Simulation summary

The (010) surface plane of monoclinic GaAlO3 in Cc, #9 (d_slab = 11.2 Å) was studied in GGA-PBEsol, where its surface energy per unit area equals 1.09 J m-2. monoclinic SrHfTaNbO8 in Cm, #8 was studied in GGA-PBEsol, where its formation energy from the elements equals -3.07 eV per atom. In the lab, CoTiO3 (R-3) shows a volume of 10.31 Å³/atom (diffraction). ilmenite CoTiO3 was studied in rigid-ion Morse (force field), where its cell volume per atom equals 10.6 A^3/atom. Within GGA-PBE, FePt2Hg in P4/mmm is found to have a minimum optical phonon frequency ω_min at the Γ point (imaginary modes negative) of 52.63 cm-1. The (100) surface plane of orthorhombic ordered Hf0.5Ti0.5O2 in Pmn21, #31 (d_slab = 5.8 Å) was studied in GGA-PBEsol, where its surface energy per unit area equals 0.42 J m-2. Measurements on InTe (tetragonal, I4/mcm) find a hole mass of 0.26 m_e. rhombohedral InTe in R3m, #160 was studied in PBE+D3(BJ) (remark: doubtful: the gap is so narrow that the bands may be inverted), where its m_h* (harmonic average over directions) equals 0.071 m0. rhombohedral VFeBr6 in R3, #146 was studied in rev-vdW-DF2 (remark: not the ground state), where its cell volume per atom equals 26.4 A^3/atom. The (111) surface plane of diamond-cubic Ge (9.8 Å film with H-terminated surfaces) was studied in PET-OMat-S (machine-learned potential), where its E_surf with the bulk solid and H2 molecules as reference states equals 0.217 J m-2.